Measurements on ErMn2Ge2 (I4/mmm) find an ordered moment of 6.81 μB (polycrystal, for Er, 1.8 K, neutron powder diffraction). ErMn2Ge2 in No. 139 was studied in DFT-r2SCAN (remark: 4f moments left out), where its largest atomic moment equals 3.48 μB, its magnetisation equals 0.00 T, its size of the spin polarisation at Fermi level equals 0.00 % and its lead of parallel spins over the best other order equals -50 meV per magnetic atom.
Sc4MgIn3 in No. 51 was studied in DFT-r2SCAN, where its largest atomic moment equals 0.28 μB, its magnetisation equals 0.00 T, its size of the spin polarisation at Fermi level equals 0.00 % and its lead of parallel spins over the best other order equals -7 meV per magnetic atom.
LiY6Ni2 in Immm was studied in DFT-r2SCAN, where its largest atomic moment equals 0.09 μB, its magnetisation equals 0.02 T and its size of the spin polarisation at Fermi level equals 14 %.
Mn7InN2 in No. 123 was studied in DFT-r2SCAN, where its largest atomic moment equals 4.05 μB, its magnetisation equals 0.23 T, its size of the spin polarisation at Fermi level equals 23 % and its lead of parallel spins over the best other order equals -86 meV per magnetic atom.
Within DFT-r2SCAN, Mn3Au5 in C2/m is found to have a largest atomic moment of 4.28 μB, a magnetisation of 0.00 T, a size of the spin polarisation at Fermi level of 0.00 % and a lead of parallel spins over the best other order of -87 meV per magnetic atom.
Li2MoBr6 in R-3 was studied in r²SCAN+U+rVV10, where its largest atomic moment equals 1.65 μB, its magnetisation equals 0.10 T and its lead of parallel spins over the best other order equals 3 meV per magnetic atom.
Within r²SCAN+U, 12R-Rb2LiFeF6 (remark: the magnetic order is undecided) is found to have a largest atomic moment of 4.10 μB, a magnetisation of 0.00 T and a lead of parallel spins over the best other order of 0.0 meV per magnetic atom.
In the lab, MnInO3 (P63cm) shows an ordered moment of 3.25 μB (hexagonal manganite, for Mn, 1.5 K, neutron powder diffraction). hexagonal MnInO3 in No. 185 was studied in r²SCAN+U (remark: the magnetic order is undecided), where its largest atomic moment equals 3.27 μB, its magnetisation equals 0.27 T and its lead of parallel spins over the best other order equals -39 meV per magnetic atom.